Simulation summary

| Crystal | Symmetry | Case | Theory | Remark | Result | experimental value |
|---|---|---|---|---|---|---|
| NiPdGe2 | Pmn2_1, No. 31 | - | rSCAN | - | density of states N(E) averaged over approximately EF ± 0.2 eV 0.253 states/eV per atom | - |
| WSe3 | Pm-3m, No. 221 | - | GFN1-xTB (tight binding) | - | density of states N(E) averaged over approximately EF ± 0.2 eV 0.638 states/eV per atom; mean Fermi velocity ⟨vF⟩ 2.986 10⁵ m/s | - |
| NbZrPb2O6 | P4/mmm, No. 123 | - | TPSS | - | density of states N(E) averaged over approximately EF ± 0.2 eV 0.333 states/eV per atom | - |
| PtSSe | C2/m, No. 12 | (001) biaxial strain, ε = -1.6% | PBE+D3(BJ) | doubtful | density of states N(E) averaged over approximately EF ± 0.2 eV 0.156 states/eV per atom | - |
| YInB2N4 | Pmm2, No. 25 | - | PBE | - | density of states N(E) averaged over approximately EF ± 0.2 eV 0.046 states/eV per atom | - |
| alpha-Ti | - | - | PBE | - | density of states N(E) averaged over approximately EF ± 0.2 eV 1.050 states/eV per atom; mean Fermi velocity ⟨vF⟩ 2.780 10⁵ m/s; direction-averaged Drude plasma frequency 3.931 eV; unscreened plasma energy in the basal plane 3.898 eV; intraband plasma energy for polarisation parallel to the c axis 3.997 eV; ρ × λ (directional average) 11.45 10⁻¹⁶ Ω m² | plasma energy = 2.52 eV (Drude fit by eye to infrared optical constants) |
| cubic RuSrO3 | Pm-3m, No. 221 | - | r2SCAN | doubtful | density of states N(E) averaged over approximately EF ± 0.2 eV 0.236 states/eV per atom; maximum spin magnetic moment on a single atom 1.153 Bohr magnetons; ΔE relative to I4/mcm 21.93 meV/atom | RuSrO3 (Pnma): ordered moment = 1.4 μB (for Ru, at a low temperature, by neutron diffraction, on a powder) |
| TaScLi2 | Pmm2, No. 25 | uniaxial [100] strain of +1.5%, laterally clamped | r2SCAN | doubtful: the average over energy may be far from the value at the Fermi level itself, and can even change the other way | density of states N(E) averaged over approximately EF ± 0.2 eV 0.707 states/eV per atom | - |
| TaWMo2 | P2/m | -1% biaxial strain in the (001) plane | PBEsol+SOC | - | density of states N(E) averaged over approximately EF ± 0.2 eV 0.419 states/eV per atom; mean Fermi velocity ⟨vF⟩ 7.216 10⁵ m/s | - |
| Al3Pd2La | P6/mmm, No. 191 | - | r2SCAN | - | density of states N(E) averaged over approximately EF ± 0.2 eV 0.431 states/eV per atom | - |
| InB3P2Sb2 | Pm, No. 6 | - | PBE+D3 | - | density of states N(E) averaged over approximately EF ± 0.2 eV 0.292 states/eV per atom | - |
| Bi2Te3-type In2Te3 | - | - | r2SCAN+D3(BJ) | - | density of states N(E) averaged over approximately EF ± 0.2 eV 0.226 states/eV per atom | - |
| MnSi | P2_13, No. 198 | at the lattice parameters of RhSi | PBE | - | density of states N(E) averaged over approximately EF ± 0.2 eV 0.640 states/eV per atom; spin polarization near the Fermi level -3.06 %; maximum spin magnetic moment on a single atom 2.064 Bohr magnetons | unstrained MnSi (cubic B20, P213): ordered moment = 0.4 μB (for Mn, helimagnetic ordered state) |
| Al3TiNi4 | Im-3m, No. 229 | at the lattice parameters of Ni4Al3Sn | PBEsol | - | density of states N(E) averaged over approximately EF ± 0.2 eV 0.632 states/eV per atom; arithmetic mean of the Voigt and Reuss shear moduli 68.58 GPa; Hill-averaged Young's modulus 177.5 GPa; elastic stiffness coefficient c11 195.5 GPa; elastic stiffness coefficient c12 117.7 GPa; elastic stiffness coefficient c44 100.2 GPa | - |
| ReMoS4 | - | freestanding sheet | r2SCAN | - | density of states N(E) averaged over approximately EF ± 0.2 eV 0.552 states/eV per atom | - |
| CrTi2HfN4 | P2/m | - | LDA | - | density of states N(E) averaged over approximately EF ± 0.2 eV 0.432 states/eV per atom; spin polarization near the Fermi level -12.54 %; maximum spin magnetic moment on a single atom 1.305 Bohr magnetons | - |